DFT results

spinel CdCr2Se4 (Fd-3m) by HSE06 → calculated band gap 1.3 eV; vs observed: optical gap 1.32 eV (spinel, absorption edge)
Sr5Be10Sc4O21 (Imm2) by HSE06 → calculated band gap 2.9 eV
Ti2FeCoSi (Cm) by r2SCAN → calculated band gap 0.0 eV
V2O5 (C2/m) by HSE06 → calculated band gap 3.5 eV; vs observed: V2O5 (Pmmn): band gap 2.34 eV
BaLaV2O6 (P4/nmm) by HSE06 → calculated band gap 2.0 eV
BiS2 (Cmc2_1) by G0W0 with spin-orbit coupling → calculated band gap 1.1 eV; vs observed: BiS2 (C2/m): optical gap 1.1 eV (at an unstated temperature, by UV-Vis-NIR spectroscopy)
ZnSn2SiO5 (P1) by r2SCAN+rVV10 → calculated band gap 0.5 eV
Na2HgO2 (I4/mmm) by HSE06 → calculated band gap 3.0 eV
Co2ZrO4 (I4_1/a) by HSE06 → calculated band gap 2.7 eV
KLaGe (Pnma) by HSE06 → calculated band gap 1.0 eV
Sc3O5 (P1) by r2SCAN → calculated band gap 0.5 eV
ThScAu2InSn (I-4) by HSE06 → calculated band gap 0.2 eV
Mn4SnTe2 (I4/mmm) by HSE06 → calculated band gap 1.2 eV
ordered Sb2Te1.5Se1.5 (Cm) by HSE06 → calculated band gap 0.3 eV; vs observed: Sb2Te1.5Se1.5 (alloy): optical gap 0.09 eV (optical properties)
BaV3O8 (P2_1/m) by HSE06 → calculated band gap 3.2 eV
LiGa2AsSe2 (I-4m2) by HSE06 → calculated band gap 1.8 eV
BaGa2Si4 (Cmc21), no spin by r2SCAN → calculated band gap 0.0 eV
Ti16CrAl15 (P4/mmm) by r2SCAN → calculated band gap 0.0 eV
CaVSiO5 (P2_1/c) by HSE06 → calculated band gap 2.8 eV
Cs10Rb2TiPb5Sn3S4 (P1) by HSE06 → calculated band gap 1.2 eV
LaHfNbO5 (Pbca) by r2SCAN+rVV10 → calculated band gap 1.7 eV
VCr3Al2 (P-3m1) by r2SCAN → calculated band gap 0.0 eV
NaBO2 (R-3c) by HSE06 → calculated band gap 6.0 eV
ZnAl2SnO6 (Pna2_1) by r2SCAN+rVV10 → calculated band gap 3.1 eV